Mn$_3$Ni$_3$SbP$_2$ in P$\bar{6}$, no. 174 by DFT-LDA -> magnetic moment 0.7 μB per atom
ordered Ga$_{0.25}$Al$_{0.75}$N in Pm, no. 6, Pm ordering, 42% unlike pairs by DFT (PBE) -> calculated bandgap energy 3.6 eV [measured: Ga0.25Al0.75N (alloy, wurtzite, P63mc): band gap = 5.25 eV (film, 300 K, deep-UV photoluminescence)]
SnGeSi4 in Imm2, -1.5% biaxial strain in the (001) plane by DFT (PBEsol) -> calculated smallest valence-to-conduction band gap at the same k-point 0.259 eV
TiCrN$_2$ in P$\bar{3}$m1, no. 164, at 15 gigapascals by DFT (PBEsol) (remark: doubtful) -> volume per atom 8 A^3/atom
hafnium oxide (HfO$_2$) in Fm$\bar{3}$m, no. 225, in the CeO$_2$ lattice by PET-OMat-S (machine-learned potential) -> bulk modulus K 90 GPa [measured: unstrained HfO2 (PbCl2 type, Pnma): bulk modulus = 340 GPa]
Cr3Si-type Ta$_3$Si by PET-OMat-S (machine-learned potential) -> formation energy from the elements -0.3 eV per atom [measured: Ta3Si (P42/n): formation enthalpy = -154 kJ/mol (298 K)]
ordered Ge$_{0.25}$Si$_{0.75}$O$_2$ in P2/m, no. 10 by WC -> calculated smallest valence-to-conduction band gap at the same k-point 3.679 eV
bcc iron in Im$\bar{3}$m, no. 229 by DFT-LDA -> density of states N(E) averaged over approximately E$_F$ ± 0.2 eV 1.030 states/eV per atom, average band velocity magnitude at E$_F$ 3.927 10⁵ m/s, spin polarization ratio near the Fermi energy 43.44 %, max. atomic spin moment m$_s$ 2.132 Bohr magnetons, Voigt–Reuss–Hill shear modulus 117.3 GPa, E$_{VRH}$ 305.7 GPa [measured: ordered moment = 2.18 μB (for Fe, spin moment, 3d plus 4s, neutron diffraction), shear modulus = 78 GPa (polycrystal, 300 K), Young's modulus = 206 GPa (293 K)]
TiSiC$_2$ in P3m1, no. 156 by SCAN -> orientationally averaged effective hole mass (harmonic average) 0.664 m0
Cu2CdSiSe4 in I-4, +1.5% uniaxial strain along [001], other dimensions held by DFT (PBEsol) -> average nearest-neighbor distance ⟨d$_{NN}$⟩ 2.389 Å, shortest Cu–X distance (X in the first shell) 2.397 Å, maximum first-shell Cu–neighbour separation r$_{max}$ 2.433 Å
CdHgPCl in Pmm2, +2.4% biaxial strain in the (010) plane, other dimensions held by DFT (PBE) -> E(ε) − E(0) 4.837 meV per atom, average in-plane normal stress (+ tensile, − compressive) 1.177 GPa
ordered Sn$_{0.5}$Ge$_{0.5}$O, 2D sheet by DFT (PBE) -> calculated bandgap energy 2.1 eV
LaNaTa$_2$O$_7$ in I$\bar{4}$m2, no. 119 by DFT (PBEsol) -> formation energy from the elements -3.0 eV per atom
GaAl5P3As3 in Cm by PET-OMat-S (machine-learned potential) -> elastic Debye temperature θ$_D$ 427.3 K
SnGeSb$_4$S$_8$ in Cm, no. 8 by DFT (PBEsol) -> calculated bandgap energy 0.0 eV
Zr4CN3 in Cmmm, -0.75% biaxial strain in the (001) plane by DFT-LDA -> density of states N(E) averaged over approximately E$_F$ ± 0.2 eV 0.289 states/eV per atom